Computed values

Ag3Hg2In3Te8 in P-4 by DFT-HSE06 => calculated minimum direct energy gap 0.669 eV
CaPdF6 in Fm-3m by r²SCAN+SOC (remark: doubtful) => mh* (harmonic average over directions) 5.246 m₀
tetragonal Cd2 Sn2 Sr1 in I4/mmm by PBEsol+D3 => calculated bandgap energy 0.00 eV
AlN in P42/mnm, -3% uniaxial strain along [110] by DFT-HSE06 => calculated bandgap energy 5.26 eV [measured: unstrained AlN (phase not stated): band gap 6.2 eV (298 K, second group's measurement, ±0.1 eV, optical absorption)]
tetragonal Ga2 N1 P1 in P-4m2 by PBEsol+D4 (remark: doubtful) => average electronic part of the relative permittivity 9.550, n∞ (orientational average) 3.090
rhombohedral Mn1 Se2 Zn1 in R-3m by DFT (LDA) (remark: not the ground state) => density of states N(E) averaged over approximately EF ± 0.2 eV 0.365 states/eV per atom, mean magnitude of the group velocity on the Fermi surface 3.667 10⁵ m/s, spin polarization near the Fermi level 12.58 %, maximum site-projected spin moment 4.519 Bohr magnetons
rhombohedral ordered InAsS0.5Te2.5 in R3m by DFT (LDA) (remark: doubtful: it includes the strain energy of another functional's geometry) => ΔEf -0.16 eV atom⁻¹
cubic magnesium telluride (MgTe) in F-43m, +0.8% axial strain in the [001] direction by DFT-PBEsol => lowest zone-centre optic mode frequency (negative when imaginary) 238.8 cm-1, average lattice thermal conductivity at 300 K 11.15 W/(m K), in-plane (⊥ c) lattice thermal conductivity at 300 K 11.04 W/(m K), c-axis phonon thermal conductivity κph at T = 300 K 11.37 W/(m K), orientation-averaged phonon thermal conductivity at 300 K for isotopically pure material 11.51 W/(m K)
hexagonal As2 B1 Ti6 in P-62m by OFR2 => ΔEf -0.85 eV atom⁻¹
orthorhombic Mg1 Pb3 S2 Se2 in Pmm2 by DFT-HSE06 => ΔEf -0.75 eV atom⁻¹
monoclinic Ca1 Se7 Y4 in Cm by DFT-r2SCAN => lowest zone-centre optic mode frequency (negative when imaginary) 26.38 cm-1, average electronic part of the relative permittivity 6.877, n∞ (orientational average) 2.622
cubic Ca1 Co1 H6 Li1 in F-43m, under biaxial strain of +2% in the (110) plane by PBE0 => calculated minimum direct energy gap 5.240 eV
triclinic Cs3 F6 Ga1 in P-1 by DFT-PBEsol => mass per unit volume 4.746 g/cm³, mean nearest-neighbour (NN) spacing 2.221 angstrom, unit-cell edge length a 6.491 angstrom, b-axis lattice constant 6.495 angstrom, c lattice constant 6.673 angstrom, avg. distance from Cs to its 6 NNs 2.994 angstrom
monoclinic Al4 N3 P1 in Pm, +3% (001) biaxial strain, out-of-plane dimension fixed by PET-OMAD-S (machine-learned potential) (remark: without LO-TO splitting) => ω_max(Γ) 668 cm-1
trigonal Al1 Ga2 N3 in P3m1, -1.5% axial strain in the [0001] direction by PET-MAD-S 1.6 (machine-learned potential) => elastic strain energy 3.204 meV per atom, uniaxial normal stress (compression negative) -6.113 GPa
tetragonal tungsten digermanide (WGe2) in I4/mmm by DFT-r2SCAN => Debye temperature from elastic constants 469.5 K
orthorhombic Al1 Ge1 V6 in Amm2 by DFT-r2SCAN => λep 0.519, electronic MFP λe (T = 300 K) 2.325 nm
orthorhombic mercury telluride (HgTe) in C222 by rVV10 => calculated bandgap energy 0.00 eV [measured: HgTe (F-43m): band gap 0 eV (a semimetal, at an unstated temperature)]
rhombohedral Mg2 Pb3 S5 in R-3m by rev-vdW-DF2 (remark: doubtful: it includes the strain energy of another functional's geometry) => ΔEf -1.00 eV atom⁻¹
hexagonal Cu2 Ni3 Y1 in P6/mmm, +1.5% (0001) biaxial strain, out-of-plane dimension fixed by DFT-r2SCAN (remark: without LO-TO splitting) => ω_max(Γ) 300 cm-1
rhombohedral O6 Sb1 Sc1 Zn2 in R3, +3.6% axial strain in the [0001] direction by r²SCAN+D3(BJ)-ATM => mean atomic volume 11.2 Å³/atom
SrRu2Si2 in I4/mmm by DFT-PBEsol => elastic constant C33 104.0 GPa, elastic constant C44 65.81 GPa, Drude ħω_p (rms average over x, y and z) 2.993 eV, basal-plane Drude plasma energy ħω_p 3.132 eV, intraband plasma frequency ωp (E ∥ c) 2.692 eV, mean ρ0 × λ over crystal directions 23.14 10⁻¹⁶ Ω m²
rhombohedral Co1 Ni1 Se6 Y2 in R-3 by AM05 => ΔEf -0.96 eV atom⁻¹
rhombohedral magnesium scandium selenide (MgSc2Se4) in R-3m by rVV10 => ΔEf -1.35 eV atom⁻¹
tetragonal Ru2 Si4 Ti1 V1 in P4/mmm by DFT-PBEsol => mean atomic volume 12.9 Å³/atom
Ca3AtI5 in R3 by PET-MAD-S 1.6+D3(BJ) (machine-learned potential) => G_Hill 8.55 GPa, aggregate Young's modulus Y (VRH) 21.17 GPa, max. Γ phonon freq. (computed cell) 209.5 cm-1, mixing energy relative to CaAt2 and CaI2 in the P-3m1 structure 7.830 meV per atom, Hill-averaged Poisson ratio 0.238
tetragonal ordered CdS0.75Se0.25 in I4/mmm, +1% axial strain in the [100] direction by DFT-r2SCAN => elastic strain energy 0.644 meV per atom, uniaxial normal stress (compression negative) 0.970 GPa
BaAg2GaSn in Imm2 by DFT-r2SCAN => mean atomic volume 25.1 Å³/atom
Ag2SrCdCl6 in R3 by DFT-PBEsol => G_Hill 7.79 GPa, aggregate Young's modulus Y (VRH) 22.00 GPa, elastic constant C11 53.99 GPa, elastic constant C12 38.20 GPa, elastic constant C13 36.49 GPa
tetragonal Al7 Ba2 Sn1 in P-4m2 by DFT-PBEsol => density of states N(E) averaged over approximately EF ± 0.2 eV 0.264 states/eV per atom, G_Hill 37.15 GPa, aggregate Young's modulus Y (VRH) 90.49 GPa, elastic constant C11 84.08 GPa, elastic constant C12 35.38 GPa, elastic constant C13 34.22 GPa
orthorhombic ordered ScSi0.5Ge0.5 in Amm2 by DFT-PBEsol (remark: without LO-TO splitting) => ω_max(Γ) 341 cm-1
tetragonal ordered In0.8Ga0.2N in I-4 by PET-MAD-S 1.6 (machine-learned potential) => ΔEf -0.21 eV atom⁻¹